| formula | symmetry | system | theory | remark | result | lab value |
|---|---|---|---|---|---|---|
| MgTiZn2 | Fm-3m | (110) surface, 6.7 Å film | HSE12 | - | work function 4.42 eV | - |
| W₃CoNiAl₃ | P-62c, No. 190 | - | SOGGA | doubtful: it includes the strain energy of another functional's geometry | formation energy 0.05 eV per atom | - |
| Ba₄Bi₂S | C2/m, No. 12 | (001) face, 8.4 Å film | DFT-HSE06 | - | electron affinity 2.23 eV | - |
| Rh3NiGa2 | P4/mmm | Pb substituting for Ga, 1 in 8 | DFT-PBEsol | - | lattice constant a 3.036 Å; lattice constant c 8.713 Å; mean distance from the doped site to its 14 nearest neighbours 2.835 Å; change in volume per atom 3.000 % | - |
| Tb₂Mo₃Si₄ | P2₁/c, No. 14 | (010) face, 3.4 Å film | DFT-PBEsol | - | net magnetic moment 1.33 μB per atom | - |
| V₂CS | P6₃/mmc, No. 194 | - | WC | - | density of states within about 0.4 eV of the Fermi level 0.708 states/eV per atom | - |
| MnSn4Te2Se3 | Cm | - | PBEsol+DMFT | - | largest lasting moment of a d shell in the paramagnet 4.816 μB; largest instantaneous moment of a d shell 4.836 μB | - |
| CuHg2BS4 | I-4 | - | SCAN+rVV10 | doubtful: it includes the strain energy of another functional's geometry | formation energy -0.34 eV per atom | - |
| TiRuRhAl | F-43m, No. 216 | - | DFT-r2SCAN | - | lattice constant a 6.048 Å; density 8.373 g/cm³; mean distance to the nearest neighbour 2.619 Å; shortest distance between two atoms 2.619 Å | - |
| 4H hexagonal metallic silver | - | (10-11) face, 11.4 Å film | DFT-HSE06 | - | density of states within about 0.2 eV of the Fermi level 0.258 states/eV per atom | - |
| BaLaAu₂Sn₂ | P-3m1, No. 164 | (11-20) face, 9.6 Å film | vdW-DF-C09 | - | density of states within about 0.2 eV of the Fermi level 0.557 states/eV per atom | - |
| RbAmO2F2 | R-3m | (11-20) surface, 4.2 Å film | DFT-HSE06 | - | theoretical band gap 3.26 eV | - |
| MgZr3Rh4 | R-3m | (11-20) surface, 11.4 Å film | HSE03 | doubtful: it includes the strain energy of another functional's geometry | surface energy 1.47 J/m² | - |
| rock-salt lead monoselenide | - | Na on the Pb site, 6.25% Na | DFT-HSE06 | - | theoretical widest gap near the Fermi level 0.666 eV; theoretical gap between filled and empty levels 0.000 eV | undoped PbSe (Fm-3m): band gap 0.26 eV (295 K, optical absorption edge) |
| Sr₈RhAu₂ | C2/m, No. 12 | - | DFT-r2SCAN | - | formation energy -0.40 eV per atom | - |
| ordered In₀.₄Al₀.₆P₀.₄As₀.₆ | C2, No. 5 | (100) face, 4.5 Å film | DFT-HSE06 | - | ionization potential 5.03 eV | - |
| D019 Ti₃Sn | P6₃/mmc, No. 194 | Nb on the Sn site, 1 in 6 | DFT-PBEsol | - | density of states within about 0.4 eV of the Fermi level 1.220 states/eV per atom | - |
| Zr₃Sb₄ | I4/mmm, No. 139 | Sc on the Zr site (14-fold site), 1 in 15 | mBEEF | doubtful: it includes the strain energy of another functional's geometry | substitution energy -0.03 eV | - |
| CuAs₂Se | P3m1, No. 156 | sheet, 1 layer | r²SCAN+D3(BJ) | - | formation energy 0.10 eV per atom | - |
| Sc3Ir2Co | Cmmm | - | DFT-PBEsol | - | formation energy -0.80 eV per atom | - |
| VSn₂ | I4/mcm, No. 140 | (101) face, 6.2 Å film | DFT-HSE06 | - | net magnetic moment 0.34 μB per atom | - |
| Zn2InAl3O8 | R-3m | neutral Al-on-Zn antisite, 28-atom cell | r²SCAN+D4 | - | theoretical widest gap near the Fermi level 3.407 eV; theoretical gap between filled and empty levels 0.000 eV | - |
| MnAl₂ | Cmcm, No. 63 | Pb on the Al site (next to 6 Al and 6 Mn), 1 in 24 | DFT-HSE06 | not the ground state | density of states within about 0.4 eV of the Fermi level 0.395 states/eV per atom; spin polarisation near the Fermi level -18.69 %; net spin moment of the cell 43.8 μB; largest spin moment on one atom 4.054 μB | - |
| Co3PdNi2 | P4/mmm | (110) surface, 3.5 Å film | HISS | - | theoretical band gap 0.00 eV | - |
| RbAg2Cl3 | Immm | (100) surface, 8.5 Å film | r²SCAN+D3(BJ) | - | ionization potential 5.26 eV | - |
| La2Sc2BiSb | I4mm | (100) surface, 6.8 Å film | DFT-PBEsol | - | surface energy 1.05 J/m² | - |
| RuRh2Pt | I4/mmm | (100) surface, 7.6 Å film | PET-OMat-S (machine-learned potential) | - | surface energy 2.52 J/m² | - |
| V₂Ta₃Nb₂C₇ | R3m, No. 160 | O on the C site (site 3 of 7), 4.76% O | r²SCAN+SOC | - | density of states within about 0.4 eV of the Fermi level 0.370 states/eV per atom | - |
| LaIr₂Ge₂ | P4/nmm, No. 129 | neutral vacancy on the Ge sublattice (5-fold site), 30-atom cell | DFT-HSE06 | - | density of states within about 0.4 eV of the Fermi level 0.417 states/eV per atom | - |
| silver mercuric iodide | I-42m, No. 121 | (101) face, 17.0 Å film | HSE12s | - | theoretical band gap 2.64 eV | Ag2HgI4 (I-4): band gap 2.45 eV (nanostructure, diffuse reflectance) |
| CaPdCuGa | R3m, No. 160 | neutral Ca on the Pd site, 32-atom cell | DFT-r2SCAN | - | density of states within about 0.4 eV of the Fermi level 0.433 states/eV per atom | - |
| ScZr2Zn5 | I4/mmm | (100) surface, 11.1 Å film | DFT-HSE06 | doubtful: it includes the strain energy of another functional's geometry | surface energy 1.58 J/m² | - |